Simulation summary

| crystal | space group | system | functional | remark | cell volume per atom [Å³/atom] | experiment |
|---|---|---|---|---|---|---|
| orthorhombic ordered AuCl₀.₅Br₀.₅ | Amm2 | - | AM05 | doubtful: it relaxed to a cell whose proportions differ from the given one's by over 8% | 21 | - |
| tetragonal lead iron niobium oxide Pb₂FeNbO₆ | P4/mmm | - | PBE | not the ground state | 13 | - |
| hexagonal potassium zinc telluride K₆ZnTe₄ | P6₃mc | -1% biaxial strain in the (0001) plane | PBE | - | 40 | - |
| orthorhombic Cu₂FeGeS₄ | Fmm2 | - | SevenNet-l3i5 (machine-learned potential) | - | 19 | Cu2FeGeS4 (I-42m): volume = 18.63 Å³/atom (diffraction) |
| rhombohedral calcium mercury iron oxide CaHgFe₄O₈ | R3m | - | PET-OMat-S (machine-learned potential) | - | 13 | - |
| hexagonal intermetallic Ti₃Pb | P6₃/mmc | +2.4% biaxial strain in the (0001) plane | r²SCAN | - | 19 | - |
| orthorhombic lutetium yttrium aluminum oxide LuYAl₂O₆ | Imm2 | - | AM05 | - | 10 | - |
| orthorhombic CSi₇ | Amm2 | -1% uniaxial strain along [010] | PBEsol | - | 17 | - |
| orthorhombic CuSiO₃ | Pmn2₁ | - | PBE+D3(BJ) | - | 12 | CuSiO3 (R-3): volume = 15.50 Å³/atom (diffraction) |
| monoclinic cadmium tin oxide CdSn₂O₃ | C2/m | -2.4% uniaxial strain along [010] | r²SCAN | - | 17 | - |
| orthorhombic Sr₂Ti₂O₃Se₃ | Cmmm | at 4.5 GPa | PBE | - | 18 | - |
| omega-WB₂ | - | - | PBE | - | 9 | volume = 8.91 Å³/atom (diffraction) |
| CoPdSi | P-62m | spins ferromagnetic | LDA | doubtful | 12 | - |
| TiSn2Se6 | P-3m1 | - | optB88-vdW | - | 26 | - |
| trigonal Cd₆S₅Se | P3m1 | - | PET-MAD-S 1.6 (machine-learned potential) | - | 26 | - |
| zinc-blende CdTe | F-43m | -2% biaxial strain in the (001) plane | PBEsol | - | 34 | unstrained CdTe (F-43m): volume = 34.01 Å³/atom (diffraction) |